Formula, Symmetry, Theory, Volume [A^3/atom], experiment
Fe4Al3Si, P4/mmm, PET-OMat-S (machine-learned potential), 11.5, -
intermetallic La8Zn, I4/mmm, PBEsol, 31.2, -
yttrium aluminum chloride (Y4AlCl5), C2/m, PET-MAD-S 1.6 (machine-learned potential), 27.5, -
strontium magnesium zinc antimonide (Sr4MgZnSb4), Cm, PBEsol, 32.1, -
Ni2Re3Mn3Y4Si8, I-42m, HSE06, 16.5, -
Cd2K2F2BrCl3, Pm, PBEsol, 26.5, -
Sm2OS2, P21/c, PET-OMat-S+D3(BJ) (machine-learned potential), 20.2, -
MgPt4Pd4, I4/mmm, PBEsol, 14.8, -
MgCd3SeSTe2, Cm, PBEsol, 29.6, -
Ag2PdO2, Immm, PBEsol, 13.3, volume 13.56 Å³/atom (diffraction)
lithium tantalum ruthenium silicide (LiTaRuSi), F-43m, SevenNet-0 (machine-learned potential), 14.0, -
intermetallic V3WIr4, Imm2, BEEF-vdW, 14.3, -